DFT results

formula & space group & case & functional & result & measured \\
\hline
monoclinic ordered GeSn1.5Si0.5N4 & Pm & In-on-Sn substitution (In_Sn) (site 2 of 3), 1 out of 6 & HSEsol & calculated largest spacing between adjacent energy levels near the Fermi level 1.442 eV; calculated electronic gap between occupied and empty levels 0.000 eV; max. atomic spin moment ms 0.237 Bohr magnetons & - \\
α-silicon nitride & - & S-on-N substitution (S_N) (site 2 of 4), 1 out of 16 & DFT-PBE & calculated largest spacing between adjacent energy levels near the Fermi level 3.063 eV; calculated electronic gap between occupied and empty levels 0.000 eV & undoped Si3N4 (P31c): optical gap 5.6 eV (powder, diffuse reflectance edge) \\
monoclinic ordered Ba0.5Sr0.5O & C2/m & La-on-Sr substitution (La_Sr), -3.6% (11-20) biaxial strain ({110} of the parent cubic lattice), 25% La-doped & DFT-PBEsol & calculated largest spacing between adjacent energy levels near the Fermi level 1.808 eV; calculated electronic gap between occupied and empty levels 0.000 eV & - \\
orthorhombic carbon dioxide & Ima2 & P-on-O substitution (P_O) (site 2 of 3), dopant: P, 4.17% & HSE06@PBE & calculated largest spacing between adjacent energy levels near the Fermi level 3.117 eV; calculated electronic gap between occupied and empty levels 2.877 eV; total spin moment ms of the cell 1 Bohr magnetons; max. atomic spin moment ms 0.354 Bohr magnetons & - \\
BiSbTe3 & - & Pb-on-Bi substitution (Pb_Bi) in a sheet, 1 out of 4 & DFT (r2SCAN) & calculated largest spacing between adjacent energy levels near the Fermi level 1.052 eV; calculated electronic gap between occupied and empty levels 0.000 eV & - \\
AlNaO6Si2 jadeite & - & neutral Si vacancy (V_Si), 40-atom simulation cell & RPBE & calculated largest spacing between adjacent energy levels near the Fermi level 4.214 eV; calculated electronic gap between occupied and empty levels 0.068 eV & - \\
monoclinic hafnium oxide & - & N-on-O substitution (N_O) (4-fold site), dopant: N, 12.5% & DFT (r2SCAN) & calculated largest spacing between adjacent energy levels near the Fermi level 2.627 eV; calculated electronic gap between occupied and empty levels 0.900 eV & undoped HfO2 (monoclinic, P21/c): band gap 5.7 eV \\
Sc2Ti2O7 & C2/m & Pb substituting for Sc, 16.7% Pb & DFT-PBE & calculated largest spacing between adjacent energy levels near the Fermi level 1.976 eV; calculated electronic gap between occupied and empty levels 0.111 eV & - \\